{"compound": "B1 LiF", "method": "PBEsol", "average volume per atom [Å³/atom]": 8.0, "measured": "volume 8.17 Å³/atom (diffraction)"}
{"compound": "Zr5Sn3S", "space_group": "No. 193", "system": "neutral S vacancy (VS), 36-atom host supercell", "method": "HSE06", "remark": "doubtful: the average over energy may be far from the value at the Fermi level itself, and can even change the other way", "density of states N(E) averaged over approximately EF ± 0.4 eV [states/eV per atom]": 0.397}
{"compound": "(10-10)-oriented Ti6MnP2 surface", "space_group": "No. 189", "system": "5.9 Å thick layer", "method": "r²SCAN", "remark": "doubtful: the reference from which the result counts may be unsound", "surface energy σ [J/m²]": 1.81}
{"compound": "Mg2Au4Sn", "space_group": "C2/m", "system": "Ga substituting for Au (next to 8 Au and 6 Mg), 1 in 24", "method": "HSE06", "remark": "doubtful", "ΔE_sub [eV]": -0.35}
{"compound": "HfRh2Al5", "space_group": "I4/mmm", "system": "(100) surface, 8.1 Å film", "method": "PET-MAD-S 1.6 (machine-learned potential)", "surface energy σ [J/m²]": 2.03}
{"compound": "TaWCr4", "space_group": "No. 216", "method": "PBEsol", "density of states N(E) averaged over approximately EF ± 0.4 eV [states/eV per atom]": 1.247}
{"compound": "Cd4HgS2Te3", "space_group": "No. 8", "method": "Stillinger-Weber (force field)", "compression modulus [GPa]": 48}
{"compound": "Nb8V2Mo", "system": "(100) slab, slab thickness of about 8 Å, indexed in the ordered cell, V atoms nearest the surface replaced with Ta", "method": "mBEEF", "density of states N(E) averaged over approximately EF ± 0.2 eV [states/eV per atom]": 1.060}
{"compound": "MoCoNi2", "space_group": "No. 139", "system": "neutral Co vacancy (VCo), supercell size: 36 atoms, reference: pure elements", "method": "r²SCAN", "formation enthalpy [eV]": 1.00}
{"compound": "Ag2Au6Al", "space_group": "No. 71", "method": "r2SCAN+SOC", "calculated electronic band gap [eV]": 0.00}
{"compound": "MgTa3Fe8", "space_group": "No. 156", "system": "neutral Ta vacancy (VTa) (next to 12 Fe, 1 Mg and 3 Ta), 36-atom host supercell", "method": "TASK", "density of states N(E) averaged over approximately EF ± 0.4 eV [states/eV per atom]": 0.555, "spin polarization P close to the Fermi level [%]": -10.80, "net magnetic moment of the simulation cell (spin only) [Bohr magnetons]": 45.1, "maximum site-projected spin moment [Bohr magnetons]": 2.396}
{"compound": "(10-10)-oriented NbWMn4 surface", "space_group": "No. 164", "system": "4.1 Å thick layer", "method": "r²SCAN", "remark": "doubtful", "total magnetic moment per atom [Bohr magnetons per atom]": 1.31}
{"compound": "Zr2Pt9Sn", "space_group": "P4/mmm", "system": "neutral Pt vacancy (site 2 of 4), 24-atom cell", "method": "GAM", "density of states N(E) averaged over approximately EF ± 0.4 eV [states/eV per atom]": 0.246}
{"compound": "LaRhPdSbAs", "space_group": "P4/nmm", "system": "(100) surface, 8.9 Å film", "method": "TASK", "density of states N(E) averaged over approximately EF ± 0.2 eV [states/eV per atom]": 0.477}
{"compound": "MgBe2S3", "space_group": "Cc", "system": "(010) surface, 10.9 Å film", "method": "HSE06", "calculated Eg^dir [eV]": 4.406}
{"compound": "Ca6Ag16N", "space_group": "No. 229", "system": "neutral Ag vacancy (VAg) (6-fold site), supercell size: 46 atoms, reference: pure elements", "method": "HSE06", "remark": "doubtful: it includes the strain energy of another functional's geometry", "formation enthalpy [eV]": 0.59}